Simulation summary

trigonal Al3InP3As [P3m1, #156]; SCAN+rVV10; volume 22.1 Å3/atom
monoclinic TiSi3O8 [C2/m, #12]; DFT-LDA; volume 8.3 Å3/atom
tetragonal InNaSe2 [I-42d, #122]; r2SCAN+D3(BJ)-ATM; volume 29.6 Å3/atom; vs experiment: InNaSe2 (R-3m): volume 23.79 Å³/atom (diffraction)
Cu2S3 [Fdd2]; GGA-PBEsol; volume 17.4 Å3/atom
trigonal TiO2 [P3221, #154]; rigid-ion Morse (force field); volume 19.2 Å3/atom; vs experiment: TiO2 (P42/mnm): volume 10.40 Å³/atom (diffraction)
monoclinic Ga2O3, -3% (001) biaxial strain; GFN1-xTB (tight binding); volume 10.7 Å3/atom; vs experiment: unstrained Ga2O3 (C2/m): volume 10.44 Å³/atom (273 K, diffraction)
MgZr3 [Pmm2]; r2SCAN+SOC; volume 22.9 Å3/atom
trigonal ScIn5N6 [P31m, #157]; HSE12+SOC; volume 15.1 Å3/atom